* ordered HfSe1.5Te0.5 (No. 8), under 4 GPa: rVV10 electronic density of states near the Fermi level (within about 0.2 eV) 0.141 states/eV per atom
* LaTi3 (Cmmm): HSE (remark: doubtful: it relaxed to a cell whose proportions differ from the given one's by over 8%) lowest q = 0 optical phonon frequency ν_opt (minus sign if imaginary) 48.57 cm⁻¹
* CrGeF6 (No. 2), keeping the CuGeF6 lattice: GGA-PBEsol lowest q = 0 optical phonon frequency ν_opt (minus sign if imaginary) 106.4 cm⁻¹
* BaSrGe4P4 (P2/m): LDA (VWN) calculated E_gap 0.00 eV
* Ta2V3Mo (No. 166): GGA-PBEsol volume 15.1 Å3/atom
* Zr2Ag3 (No. 129), biaxial ε_∥ = +1%, (100) plane: GGA-PBEsol lowest q = 0 optical phonon frequency ν_opt (minus sign if imaginary) 55.71 cm⁻¹
* ZnPtSn (F-43m): PET-MAD-S 1.6 (machine-learned potential) polycrystalline longitudinal sound velocity 3.311 km s⁻¹, aggregate shear-wave velocity V_S 1.084 km s⁻¹, Θ_D (elastic) 136.3 K
* Fr3OI (P63/mmc): GGA-PBEsol relative permittivity ε_r (electronic contribution, averaged over directions) 4.030, directionally averaged long-wavelength refractive index 2.008
* BaSi (Cmcm): LAK (remark: doubtful: it includes the strain energy of another functional's geometry) formation energy -0.42 eV per atom; vs observed: formation enthalpy = -100.2 kJ/mol, or -0.5193 eV/atom (powder, Knudsen effusion vapour pressures)
* Hf4AuC2P (No. 187): GGA-PBEsol formation energy -0.96 eV per atom
* SrPt2ZnMg (No. 119): GGA-PBEsol electronic density of states near the Fermi level (within about 0.2 eV) 0.366 states/eV per atom, isotropic shear modulus μ (Hill approximation) 29.77 GPa, modulus of elasticity (Hill average) 80.21 GPa, elastic stiffness c11 115.0 GPa, elastic stiffness c12 56.80 GPa, elastic stiffness c13 80.05 GPa
* VCo2Ga (Fm-3m): MVS electronic density of states near the Fermi level (within about 0.4 eV) 0.509 states/eV per atom, spin polarization around the Fermi energy 39.33 %, maximum site-projected spin moment 1.201 μ_B
* Au4Ge4BiSb3 (No. 156): TPSS (remark: doubtful: it includes the strain energy of another functional's geometry) energy relative to the composition-weighted average of AuGeBi and AuGeSb in their P3m1 forms 3.542 meV atom⁻¹
* Zr2CO (No. 166), under 2 GPa: MS0 electronic density of states near the Fermi level (within about 0.2 eV) 0.271 states/eV per atom, avg. Fermi velocity v_F 6.783 10⁵ m/s
* SrSiN2 (No. 122), keeping the SrGeN2 lattice: revM06 calculated direct band gap 6.020 eV; vs observed: unstrained SrSiN2 (P21/c): optical gap = 4.2 eV (roughly, at an unstated temperature)
* MgHfPd2 (No. 225), biaxial ε_∥ = +2%, (111) plane: PET-OMat-S (machine-learned potential) (remark: without LO-TO splitting) highest Γ-point phonon frequency 268 cm⁻¹
* KTl2InBr4 (No. 10): r²SCAN (remark: without LO-TO splitting) highest Γ-point phonon frequency 118 cm⁻¹
* CdAlSbTe (No. 160): PBEsol+D3 calculated direct band gap 0.841 eV
* Ga2Al2P3Sb (No. 5): GGA-PBEsol (remark: doubtful) conduction-band effective mass 0.29 m0
* Ba3Y (No. 187): SevenNet-0 (machine-learned potential) (remark: without LO-TO splitting) highest Γ-point phonon frequency 83 cm⁻¹
* K2AuCuS2 (No. 12), keeping the K2AuCuSe2 lattice: r2SCAN+D4 calculated E_gap 1.63 eV
* RbSiH2 (C2): GGA-PBEsol (remark: without LO-TO splitting) highest Γ-point phonon frequency 1877 cm⁻¹
* Cd3HgS3Te (No. 25): GW (G₀W₀@HSE06) calculated E_gap 1.13 eV
* Ga2Al2PSb3 (No. 160): GGA-PBEsol Θ_D (elastic) 287.2 K